Compound & Symmetry & lab value & Method & Remark & Result \\
\hline
V$_2$ScGe & P4$_2$/n, No. 86 & - & r2SCAN & - & formation energy -0.33 eV/atom \\
Al$_3$FeTa$_2$ & P6$_3$/mmc, No. 194 & - & r²SCAN with spin-orbit coupling, self-consistent & - & self-consistent anisotropy constant K in r2SCAN -2.32 MJ/m³; self-consistent anisotropy energy per magnetic atom in r2SCAN -1.285 meV \\
RuAgLaO$_4$ & P1, No. 1 & - & r²SCAN+U & - & volume 13.8 Å³/atom \\
AlZnN & P1, No. 1 & - & r2SCAN & - & volume 12.1 Å³/atom \\
MnSr$_2$OS$_3$ & P2$_1$, No. 4 & - & r2SCAN & - & largest atomic moment 4.07 μB; magnetisation 0.00 T; lead of parallel spins over the best other order -64.8 meV per magnetic atom \\
V$_2$Fe$_4$CdO$_{12}$ & P1, No. 1 & - & r²SCAN+U & - & volume 12.2 Å³/atom \\
Sc$_3$AsO$_6$ & P2$_1$/m, No. 11 & - & r²SCAN+rVV10 & - & volume 13.7 Å³/atom \\
MgCrC$_2$O$_6$ & C2, No. 5 & - & r²SCAN+U+rVV10 & - & volume 9.6 Å³/atom \\
Ru$_2$CaO$_6$ & Pnma, No. 62 & - & r2SCAN & - & largest atomic moment 1.26 μB; magnetisation 0.00 T \\
monoclinic thallium gallium diselenide & - & band gap 1.95 eV (monoclinic, indirect) & DD-r²SCANH with spin-orbit coupling & - & calculated band gap 1.91 eV \\
CoCeB$_4$ & I4/mmm, No. 139 & - & r2SCAN & - & largest atomic moment 0.27 μB; magnetisation 0.08 T; size of the spin polarisation at Fermi level 41 %; lead of parallel spins over the best other order 4 meV per magnetic atom \\
Zn$_3$GdO$_4$ & P2$_1$/m, No. 11 & - & r2SCAN & the magnetic order is undecided & largest atomic moment 6.82 μB; magnetisation 0.00 T; size of the spin polarisation at Fermi level 0.00 %; lead of parallel spins over the best other order -5 meV per magnetic atom \\
strontium disilicide (SrSi$_2$) & Pnma, No. 62 & SrSi2 (P4332): volume 23.26 Å³/atom (diffraction) & r2SCAN & - & volume 25.9 Å³/atom \\
calcium ferrite-type CaAl$_2$O$_4$ & Pnma, No. 62 & - & HSE06 & - & calculated band gap 6.75 eV \\
Sr3Zr2O7 & I4/mmm & - & r²SCANh & - & formation energy -3.47 eV/atom \\
(116) Sn$_3$Pd$_2$Co$_2$Zr$_3$ surface & I$\bar{4}$m2, No. 119 & - & r2SCAN & - & surface energy 1.70 J/m2 \\